Simulation summary

When ScInS2 [R-3m] is calculated with r2SCAN+rVV10, the formation energy is -1.51 eV/atom.
When anti-Th3P4-type La4Bi3 is calculated with r2SCAN+rVV10, the formation energy is -1.13 eV/atom.
When Ca3 Ge4 Rh4 [I-43m, no. 217] is calculated with r²SCAN, the formation energy is -0.83 eV/atom.
When TiO(SO4) (titanium oxysulfate) [C2/c, no. 15] is calculated with r2SCAN+D4, the formation energy is -2.23 eV/atom. As measured, TiO(SO4) (phase not stated) has a formation enthalpy of -1637 kJ/mol (298 K).
We ran vdW-DF3-opt2 on Cd1 H6 Ir1 K1 [F-43m, no. 216] and found that its formation energy is -0.14 eV/atom.
We ran r²SCAN on MgPt [P213] and found that its formation energy is -0.75 eV/atom. As measured, it has a formation enthalpy of -157 kJ/mol, or -0.816 eV per atom (give or take 0.022, at 298 K, by solution calorimetry).
When Tc5ZnGa3Si6 [C2] is calculated with r²SCAN, the formation energy is -0.49 eV/atom.
We ran r2SCAN+rVV10 on P1 Sr1 [P-62m, no. 189] and found that its formation energy is -1.26 eV/atom.
When B2 S1 Sc2 [P-6m2, no. 187] is calculated with r²SCAN, the formation energy is -1.31 eV/atom.
We ran optB86b-vdW on NaSbS2 [Pm] and found that its formation energy is -0.72 eV/atom.
We ran r²SCAN on Os1 Zr5 [C2/m, no. 12] and found that its formation energy is -0.17 eV/atom.
When KYAs2O7 [C2] is calculated with r2SCAN+rVV10, the formation energy is -2.19 eV/atom.
When PbNbS2 [P-6m2] is calculated with GGA-PBEsol, the formation energy is -0.97 eV/atom.
When Cl3 Rb1 [Pnnm, no. 58] is calculated with r2SCAN+rVV10, the formation energy is -1.28 eV/atom.
When Pd4 Rb1 S2 [Cmmm, no. 65] is calculated with r2SCAN+rVV10, the formation energy is -0.51 eV/atom.
When Al2 Ca1 Se4 [Imma, no. 74] is calculated with r²SCAN, the formation energy is -1.40 eV/atom.
We ran r²SCAN on O8 Te1 V2 Zn1 [P-4, no. 81] and found that its formation energy is -1.98 eV/atom.
We ran r²SCAN on Hf3NiZn3Ga2 [P-62m] and found that its formation energy is -0.51 eV/atom.
When Rh1 Tl2 [I4/mcm, no. 140] is calculated with GGA-PBE, the formation energy is 0.03 eV/atom.
We ran r²SCAN on Mo11 Rh1 [Immm, no. 71] and found that its formation energy is 0.05 eV/atom.
We ran r2SCAN+U on Cr1 Li1 Ni2 O4 [Fmmm, no. 69] and found that its formation energy is -1.81 eV/atom.
When Ge2 N3 Na1 [Cmc2_1, no. 36] is calculated with r²SCAN, the formation energy is -0.34 eV/atom.
We ran HSE06+D3 on HfGeTe4 [Pmn21] and found that its formation energy is -0.53 eV/atom.
When Li9 Lu1 [R-3m, no. 166] (nonmagnetic calculation) is calculated with r²SCAN, the formation energy is 0.10 eV/atom.
We ran r²SCAN on Cu2 Ga1 Sr1 [R-3m, no. 166] and found that its formation energy is -0.28 eV/atom.
We ran r²SCAN on Hf1 N1 Tc1 [P4/nmm, no. 129] and found that its formation energy is -1.32 eV/atom.
When Bi1 Na1 Pb2 Te4 [P1, no. 1] is calculated with r2SCAN+rVV10, the formation energy is -0.54 eV/atom.
When Ag1 Al1 Cd2 Te4 [I-42m, no. 121] is calculated with r2SCAN+rVV10, the formation energy is -0.46 eV/atom.
We ran r²SCAN on LiLuF4 (LLF) [I4/mcm, no. 140] and found that its formation energy is -3.97 eV/atom.
We ran vdW-DF3-opt2 on YSeS [P4/nmm] and found that its formation energy is -1.80 eV/atom.
We ran r²SCAN on O7 Rb2 Sb4 [P-1, no. 2] and found that its formation energy is -1.43 eV/atom.
We ran r²SCAN on Ca1 O6 Pb1 Ti2 [Pmm2, no. 25] and found that its formation energy is -2.98 eV/atom.